Formula  Space group  Case  Method  Remark  Result  measured
LiAg2Ge  Fm-3m  -  PBEsol  -  cell parameter a 6.3017 Å  a = 6.326 Å (diffraction)
an antiparallel bilayer of SnSe2 in AbC AcB stacking  -  sites lettered from the bottom, anions in capitals, in an applied vertical field D/ε0, positive upward, atoms held fixed, steps are vacuum above minus below, without the applied field's own drop  rev-vdW-DF2  not checked against measurements  Δφ (D/ε_0 = -2 V/nm) -2169.6 mV; Δφ (D/ε_0 = -1 V/nm) -1068.8 mV; Δφ (D/ε_0 = -0.4 V/nm) -408.7 mV; Δφ (D/ε_0 = 0 V/nm) 31.4 mV; Δφ (D/ε_0 = 0.4 V/nm) 471.6 mV; Δφ (D/ε_0 = 1 V/nm) 1131.6 mV  -
monoclinic ZrO2, space group P21/c, doped with calcium (3.12% of cation sites) and containing 1.56% compensating oxygen vacancies  -  cell and ions relaxed to zero stress, single Zr31CaO63 SQS cell  HSE06 on r2SCAN+rVV10 geometries  not checked against measurements  energy relative to the polar o-phase (Pca2_1) -57.9 meV per formula unit  -
W in place of one Nb atom 4.1 Å below the Si-terminated NbSi2(10-12) surface  -  -  BEEF-vdW on rescaled rev-vdW-DF2 geometries  the same calculation in rev-vdW-DF2 missed its lab check on pure metals  E_f(W_Nb) with respect to solid W and Nb 0.71 eV  -
reaction Rh(EtCp)(cod)(g) + 9/4 CH3CH2OH(g) → Rh(s) + 9/4 CH2CO(g) + 15/2 C2H4(g)  -  cod: 1,5-cyclooctadiene  CCSD(T) with measured sublimation enthalpies  -  reaction enthalpy ΔH at T = 298 K 7.01 eV  -
zinc-blende GaAs  F-43m  pair made of a vacant arsenic site and a carbon substitutional on arsenic, ground-state configuration in each charge state  DD-r2SCAN  -  (2+/0) CTL above the VBM 0.22 eV; pressure derivative of the (+2/0) level position above the valence-band maximum -91 meV/GPa; pressure coefficient of the (+2/0) transition level relative to the conduction band, as depth below the CBM 205 meV/GPa  -
argutite (GeO2)  -  vacant germanium site, charge -2, spin 1, about Ci symmetry, nucleus: Ge with 6 O at 1.87 to 1.94 Å, 3.27 Å from the atom with the most spin, mean of 2 alike  HSE06  -  ⁷³Ge quadrupolar coupling constant 17.6 MHz; asymmetry parameter η 0.76; spin density integrated over the atom's Voronoi cell -0.001 electrons; spin-up minus spin-down p occupation in the atom's PAW sphere -0.001 electrons  -
α-quartz SiO2(0001) with 9.7 geminal silanols per nm², after adsorbing 0.7 HCl per nm²  -  reaction HCl(g) → HCl(surface, split or whole), 1.44 nm² cell  HSE06//r2SCAN+rVV10  not checked against measurements  ΔE_r averaged over coverage from 0 to this value -0.17 eV  -
SiClI2(ads) on NiSi(111) with Ni/Si termination  -  -  rev-vdW-DF2  -  nearest surface Ni distance from adsorbate Si 2.19 Å; nearest surface Si distance from adsorbate I 2.69 Å; Cl–Si bond length in the adsorbate 2.08 Å; longest silicon-iodine bond length in the adsorbate 2.76 Å  -
gaseous Lu(OH)2  -  name: dihydroxolutetium  ωB97M-V without VV10//ωB97X-D3(BJ)  not checked against measurements  isotropic static electronic polarizability 13.8 Å^3  -
CaNi4Sn2  I4/mcm  r2SCAN lattice parameters and atomic positions  HSE06 + Boltzmann transport with a constant mean free path  not checked against measurements  orbital MR (B ⊥ I, Bλ = 100 T nm, three-axis average) 3.4 %; orbital MR (B ⊥ I, Bλ = 1000 T nm, three-axis average) 50 %; longitudinal orbital MR (three-axis average, field × mean free path = 100 T nm) 1.5 %; longitudinal orbital MR (three-axis average, field × mean free path = 1000 T nm) 23 %  -
the gas-phase reaction GaMe2(OMe) → GaHMe2 + HCHO  -  -  transition-state theory on CCSD(T)//PBE0-D3(BJ)  not checked against measurements; the saddle lies below the separated products  common logarithm of the unimolecular rate coefficient in the high-pressure limit (s⁻¹), 200 °C -4.2; common logarithm of the unimolecular rate coefficient in the high-pressure limit (s⁻¹), 300 °C -1.2; common logarithm of the unimolecular rate coefficient in the high-pressure limit (s⁻¹), 400 °C 0.9  -
SiMe3(OEt) adsorbed on diamond(100)-(2×1), with one H on each dimer atom  -  molecular adsorption, coverage 0.99 nm⁻²  r2SCAN+rVV10  not checked against measurements  binding energy to the surface (negative if bound) -0.51 eV  -
the asymmetric 33.6° grain boundary (-2 -13 5)/(-3 -3 2) (Σ33) in bcc Mo  -  -  PBEsol + Landauer transport  the same calculation in r2SCAN missed its lab check  areal resistance 0.813 fΩ m²; 1 − T̄ for electrons incident from the (-2 -13 5) grain (T̄ = mean transmission probability) 50.9 %; 1 − T̄ for electrons incident from the (-3 -3 2) grain (T̄ = mean transmission probability) 50.1 %; areal Landauer conductance 0.6213 ×10¹⁵ S/m²  -
SiGe (F-43m) with In on 0.926% of the Ge sites (2.2×10²⁰ cm⁻³)  -  ordered alloy, periodic array of neutral dopants, at the undoped r2SCAN lattice, no spin-orbit coupling  TASK on r2SCAN geometries  the same calculation in HSE06 missed its lab check  hole optical effective mass 0.275 m_e; Drude plasma frequency 1.04 eV  -
clean amorphous InGaZnO4 surface  -  C atom (bonded to 3 H and C; C-C 1.53 Å; one of 3 alike) of intact adsorbed SiH3(NiPr2), adsorbate coverage of 0.86 per nm²  r2SCAN+rVV10  one small patch, and a learned potential made the glass; partly dissociated, with a bond stretched by over 18%; at best metastable, as a reacted form is lower; a bond of the surface opens  bonded C–H distance 1.09 Å; height along the surface normal, measured from the adsorbate-free slab's topmost heavy atom 3.2 Å  -
porous organosilica glass (SiCOH) with Me/Si = 2/3 (simulation cell: Si27C18O45H54)  -  reaction Si-CH3 + H2 → Si-H + CH4 of one molecule with one Si-CH3 bond, at one 1.83 Å bond picked for a low product, with the attacked Si bonded to 3 O and 1 C, and the leaving C to 3 H and 1 Si at angles of 110°, 110° and 111° to the bond, in the product  r2SCAN+rVV10  the glass is a bond-switching model  internuclear distance r between the target silicon and the molecule's hydrogen atom that attacks it 1.46 Å  -
reaction between adsorbed Al(CH3CH(CH2)CH3)3 and adsorbed CuI that yields adsorbed Al(CH3CH(CH2)CH3)3I and an adsorbed Cu atom on the Al-terminated (001) surface of θ-CuAl2  -  -  harmonic transition-state theory on rev-vdW-DF2  this method missed its lab check on barriers; only an estimate, as no saddle converged; further bonds break past the saddle  200 °C forward rate constant per site at unit coverages, log10(k/s⁻¹) -5.2; 300 °C forward rate constant per site at unit coverages, log10(k/s⁻¹) -2.3; 400 °C forward rate constant per site at unit coverages, log10(k/s⁻¹) -0.3  -
Hf0.5Zr0.5O2 (monoclinic, P21/c)  -  ε_xx = ε_yy = 0% referred to the polar phase's (011) plane, this phase's own lowest-energy orientation, one SQS realization, Hf16Zr16O64  LDA  not checked against measurements  calculated E_gap 3.99 eV  -
Ta(NH)F3* → Ta(HF)NF2* on the N-terminated ε-TaN(10-11) surface  -  -  optB88-vdW//rev-vdW-DF2  this method puts whole depositions too far uphill  reaction energy with each species adsorbed separately 1.69 eV  -
a-HfO2  -  reaction Hf-O + H2 → Hf-H + H-O of one molecule with one Hf-O bond, single reaction site picked for a low TS: breaking bond 2.35 Å, first shell of attacked Hf 6 O, first shell of leaving O 3 Hf, angles to the bond at leaving atom 101° and 139°  r2SCAN+rVV10  barely checked against measurements; a learned potential made the glass; probably about 0.2 eV too low, to judge by coupled cluster on molecules; the search is unsure in glasses with a metal  transition-state energy relative to the gas-phase molecule and pristine glass 0.79 eV; activation energy E_a from the lowest-energy pre-reaction state at the bond 0.33 eV  -
pair of neutral Ne and Ir atoms in vacuum  -  lowest-lying state found, measured from the free-atom dissociation limit  scalar-relativistic ωB97M-V  not checked against measurements; lacks spin-orbit coupling, which matters here  interatomic potential energy U(r) at r = 2.6 Å 0.229 eV; interatomic potential energy U(r) at r = 2.8 Å 0.118 eV  -
the gas-phase protolysis SiH2Cl2 + CH3OH → SiHCl2OCH3 + H2  -  -  ωB97M-V//ωB97X-D3(BJ)  this method missed its lab check on activation energies  ΔH‡ (298 K, singlet path, vs. separated reactants) 107.7 kJ/mol  -
a-Al2O3 (7.2 OH/nm²)  -  reaction O-H* + SiMe2(tBu)(NMe2) → O-SiMe2(tBu)* + HNMe2 (SiMe2(tBu)(NMe2) = (tert-butyl)(dimethylamino)dimethylsilane), 1.11 nm² supercell  r2SCAN+rVV10  this method missed its lab check on barriers; one patch of a glass that a learned potential made; the saddle may be that of another motion; the slab has a lower form  E_a from the adsorbed state 1.21 eV; transition-state energy relative to the separated reactants 0.13 eV  -